compound & symmetry & system & functional & remark & result & experiment \\
\hline
Ba2CrVS6 & P-3m1 & - & PBEsol & - & density of states within about 0.2 eV of the Fermi energy 0.381 states/eV per atom; spin polarization around the Fermi energy 53.11 %; maximum site-projected spin moment 2.038 μ_B & - \\
TiLa$_{2}$O$_{5}$ & #62 & (001) in-plane biaxial strain of +2% & r²SCAN & - & harmonic average of the effective mass of holes over crystal directions 2.599 m_0 & - \\
Cu2ClBr & Amm2 & - & AM05 & - & mean atomic volume 17.5 Å^3/atom & - \\
Ta3NbS4Se4 & P3m1 & - & optB88-vdW & doubtful & density of states within about 0.4 eV of the Fermi energy 0.667 states/eV per atom & - \\
chromium disulfide & - & sheet & PBE & doubtful & electron work function 5.04 eV & - \\
strontium magnesium fluoride & #123 & - & WC & - & mean atomic volume 13.0 Å^3/atom & SrMgF4 (P21): volume = 13.31 Å³/atom (298 K, diffraction) \\
W$_{3}$TaC$_{2}$N$_{2}$ & #25 & (001) in-plane biaxial strain of -1% & MACE-MPA-0 (machine-learned potential) & - & E$_{strain}$ 4.454 meV per atom; avg. in-plane stress (+ = tension) -6.968 GPa & - \\
Ni$_{9}$Fe$_{2}$Mn & #164 & under uniaxial strain of +1.5% in the [11$\bar{2}$0] direction & PBEsol & - & density of states within about 0.4 eV of the Fermi energy 0.831 states/eV per atom; spin polarization around the Fermi energy -33.84 %; maximum site-projected spin moment 3.096 μ_B; E$_{strain}$ 2.092 meV per atom; stress along the uniaxial loading direction (positive for tension) 4.005 GPa & - \\
Ti2SiGe & P2/m & -3.6% uniaxial strain along [100] & r²SCAN & - & density of states within about 0.2 eV of the Fermi energy 0.465 states/eV per atom; E$_{strain}$ 9.951 meV per atom; stress along the uniaxial loading direction (positive for tension) -6.239 GPa & - \\
rhombohedral CrCl3 & R-3 & - & r²SCAN & - & maximum site-projected spin moment 2.697 μ_B & ordered moment = 2.86 μB (for Cr, at 5.5 K, by neutron diffraction, on a single crystal) \\
FeRu & #221 & - & PET-OMat-S (machine-learned potential) & - & longitudinal wave speed c$_{L}$ in a polycrystal 5.541 km/s; transverse wave speed c$_{T}$ in a polycrystalline solid 3.034 km/s; Debye temperature from elastic constants 428.7 K & - \\
ZrC & R-3m & - & PBEsol & - & density 5.212 g/cm³; average distance from each atom to its closest neighbor 1.812 Å; a-axis lattice constant 3.461 Å; lattice parameter c 19.03 Å; mean bond length between the Zr site and its 3 nearest neighbours 2.181 Å & ZrC (NaCl type, Fm-3m): density = 6.63 g/cm³ (theoretical density) \\
MoWS$_{2}$Se$_{2}$ & #6 & under biaxial strain of +2% in the (001) plane, other dimensions fixed & HSE06 & - & computed direct band gap 1.704 eV & MoWS2Se2 (alloy, P63/mmc): optical gap = 1.74 eV (nanostructure, UV-Vis absorbance) \\
delta3-molybdenum mononitride & - & under uniaxial strain of +3.6% in the [0001] direction & PET-OMAD-S (machine-learned potential) & - & E$_{strain}$ 19.38 meV per atom; stress along the uniaxial loading direction (positive for tension) 17.46 GPa & - \\
Ti2Si3C5 & P3m1 & - & PET-OMat-S (machine-learned potential) & - & elastic modulus C$_{44}$ 58.60 GPa; ν (Hill average) 0.286; longitudinal wave speed c$_{L}$ in a polycrystal 9.361 km/s; transverse wave speed c$_{T}$ in a polycrystalline solid 5.122 km/s; Debye temperature from elastic constants 751.5 K & - \\
Cd5S2SeTe2 & R3m & +1% biaxial strain in the (0001) plane & Stillinger-Weber (force field) & - & E$_{strain}$ 1.808 meV per atom; avg. in-plane stress (+ = tension) 0.971 GPa & - \\